We ran PBE on TaO2F (space group P42/mmc) (-3% biaxial strain in the (001) plane) and found that its strain component in the direction normal to (001) is 0.351 %. We ran r2SCAN on Cs2AuPBr6 (space group P4/mmm) and found that its unit-cell edge length a is 5.281 Å, its cell length c is 11.44 Å, its density ρ is 5.065 g/cm^3 and its mean nearest-neighbour distance is 2.840 Å. When MnAuNiGe (space group F-43m) is calculated with PBEsol, the cell volume per atom is 14.1 A^3/atom. When SiGe (space group R-3m, no. 166) is calculated with LDA, the calculated lowest direct bandgap is 0.482 eV. When HgIn (space group R-3m, no. 166) (under biaxial strain of +1.2% in the (0001) plane) is calculated with r2SCAN (remark: doubtful: the k-mesh, or the interpolation on it, may be too coarse), the cell volume per atom is 25.9 A^3/atom. When unstrained HgIn (R-3m) is measured, the volume is 24.12 Å³/atom (diffraction). We ran PBEsol on β-magnesium arsenide (space group P-3m1, no. 164) (under biaxial strain of +1% in the (10-10) plane) and found that its hole conductivity effective mass (directional harmonic mean) is 0.164 mₑ, its E_strained − E_unstrained is 1.090 meV/atom and its mean in-plane stress (negative in compression) is 0.843 GPa. When GdPt2Al3 (space group P6/mmm, no. 191) is calculated with PBE+U, the largest single-site spin moment (m_max) is 6.920 Bohr magnetons. We ran PBE on thallium bismuth sulfide (space group R-3m, no. 166) (under biaxial strain of +0.75% in the (0001) plane) and found that its E_strained − E_unstrained is 0.688 meV/atom and its mean in-plane stress (negative in compression) is 0.541 GPa. When Zn5S4Se (space group Cm) is calculated with r2SCAN, the unit-cell edge length a is 12.76 Å, the unit-cell parameter b is 3.849 Å, the cell length c is 9.424 Å, the density ρ is 4.404 g/cm^3, the mean nearest-neighbour distance is 2.342 Å and the β (conventional cell) is 119.5 degrees. When HfTi3N4 (space group C2/m, no. 12) (under biaxial strain of +4.5% in the (001) plane) is calculated with r2SCAN, the unit-cell edge length a is 10.55 Å, the unit-cell parameter b is 3.193 Å, the cell length c is 5.180 Å, the density ρ is 7.315 g/cm^3, the mean nearest-neighbour distance is 2.116 Å and the d_min(N–first shell) is 2.080 Å. We ran r2SCAN on L12 MnPt3 (remark: without LO-TO splitting) and found that its highest Γ-point phonon frequency is 206 1/cm. We ran PBEsol on RuCoPtSi6 (space group Imm2, no. 44) and found that its mean density of states in a window of roughly ±0.2 eV centred on E_F is 0.372 states/eV per atom.